monoclinic MnPtO4 (C2/m) by PBEsol+SOC -> magnetic moment 0.50 μB/atom
Sr2IrInO6 (C2/m), +1.5% biaxial strain in the (001) plane by PBEsol -> magnetic moment 0.20 μB/atom
hexagonal Mo3VS8 (P-6m2), at 1.5 GPa by rev-vdW-DF2 -> magnetic moment 0.05 μB/atom
Heusler FeCo2Ge (Fm-3m), -2% biaxial strain in the (110) plane by r2SCAN -> magnetic moment 1.50 μB/atom [expt.: unstrained FeCo2Ge (full-Heusler, Fm-3m): saturation moment per atom 1.385 μB]
β-Fe2PO5 (I41/amd) by SCAN+rVV10 (remark: not the ground state) -> magnetic moment 1.12 μB/atom
trigonal YMn2O6 (P-31m) by WC -> magnetic moment 0.56 μB/atom
rhombohedral CoPd5 (R32), at 3 GPa by rSCAN -> magnetic moment 0.66 μB/atom
monoclinic chromium dichloride (CrCl2) (P2_1) by HISS -> magnetic moment 0.00 μB/atom
monoclinic vanadium(IV) oxychloride (VOCl2) (C2/m), on the lattice of NbOCl2 by HSE06 -> magnetic moment 0.25 μB/atom
tetragonal Sc3CoPt2 (P4/mmm), +1.5% biaxial strain in the (001) plane, other dimensions held by SCAN (remark: doubtful) -> magnetic moment 0.15 μB/atom
orthorhombic RuCu5Pd3 (Imm2) by PBEsol -> magnetic moment 0.14 μB/atom
orthorhombic FePd3Ni4 (Immm) by r2SCAN -> magnetic moment 0.93 μB/atom
monoclinic MnVSe3 (P2_1/m), +0.75% biaxial strain in the (001) plane by LDA -> magnetic moment 0.00 μB/atom
cubic MgTaCo2 (Fm-3m), on the lattice of MgTaIr2 by PBEsol -> magnetic moment 0.25 μB/atom
orthorhombic PtCoNi14 (Amm2) by r2SCAN+rVV10 -> magnetic moment 0.81 μB/atom
cubic Mn4FeRu3Ni4Ga4 (P-43m), +1.5% uniaxial strain along [111] by HSE06 -> magnetic moment 1.23 μB/atom
Ni2In-type Mn2Sn, spins ferromagnetic by r2SCAN -> magnetic moment 2.29 μB/atom [expt.: Mn2Sn (P63/mmc): saturation moment per atom 0.9 μB]
tetragonal ScTiCu2 (P4/mmm) by r2SCAN -> magnetic moment 0.19 μB/atom
Fe2NiB (I-4), +1% uniaxial strain along [001] by PBEsol -> magnetic moment 0.97 μB/atom
tetragonal MnPt7 (I4/mmm) by PBEsol -> magnetic moment 0.00 μB/atom
Mo3VS2Se6 (P3m1) by r2SCAN+rVV10 -> magnetic moment 0.08 μB/atom
KFeO6I (P312), at 5 GPa by MS2 -> magnetic moment 0.22 μB/atom
hexagonal iron triiodide (FeI3) (P6_3/mcm), on the lattice of RuI3 by vdW-DF-C09 -> magnetic moment 0.99 μB/atom
tetragonal RhNi4 (I4/mmm) by PBEsol -> magnetic moment 0.65 μB/atom